crystal	symmetry	case	experiment	theory	remark	result
AlGaO3	R-3	-	AlGaO3 (alloy, R-3c): band gap = 6.45 eV (film, XPS energy-loss onset)	GGA-PBEsol	-	calculated smallest direct gap 4.189 eV
WMoO4	P-6m2	-2% biaxial strain in the (0001) plane	-	PET-OMat-S+D3(BJ) (machine-learned potential)	-	atomic volume 11.2 A^3/atom
Li8SnO6	R-3	-	-	GGA-PBE	-	calculated E_gap 4.04 eV
Ni6GeO8	P63mc	-	-	PBE+U	-	net magnetization 0.00 μB per atom
Nb4C3Hf	P63/mmc	+3% biaxial strain in the (0001) plane	-	RPBE	-	density of states within about 0.4 eV of the Fermi energy 0.619 states/eV per atom
NbWO5	I4mm	-	-	PET-OMAD-S (machine-learned potential)	without LO-TO splitting	maximum zone-center phonon frequency (no LO-TO splitting) 965 cm-1
InGaN2	Pmn21	+2% biaxial strain in the (001) plane	-	GFN1-xTB (tight binding)	-	atomic volume 15.3 A^3/atom
SnPbHf2O6	Amm2	-	-	r²SCAN	-	a-axis lattice constant 8.167 Å; b lattice parameter 5.832 Å; unit cell dimension c 5.942 Å; mass per unit volume 9.139 g/cm³; avg. NN distance rNN 2.072 Å; distance from tin to the closest atom in its first coordination shell 2.154 Å
ZrTi2	P6/mmm	+0.5% biaxial strain in the (0001) plane	-	SevenNet-0 (machine-learned potential)	without LO-TO splitting	maximum zone-center phonon frequency (no LO-TO splitting) 134 cm-1
LaScO3	C2/m	at 9 GPa	LaScO3 (perovskite, Pnma) at ambient pressure: density = 5.786 g/cm³ (from unit-cell volume)	GGA-PBE	-	a-axis lattice constant 12.91 Å; b lattice parameter 3.717 Å; unit cell dimension c 6.252 Å; mass per unit volume 5.746 g/cm³; avg. NN distance rNN 2.151 Å; distance from oxygen to the closest atom in its first coordination shell 1.960 Å
In4PbI6	Pbam	-	-	GGA-PBEsol	-	average electron effective mass 0.46 mₑ
HfZr2N3	P-3m1	-	-	r²SCAN	-	formation enthalpy -2.00 eV/atom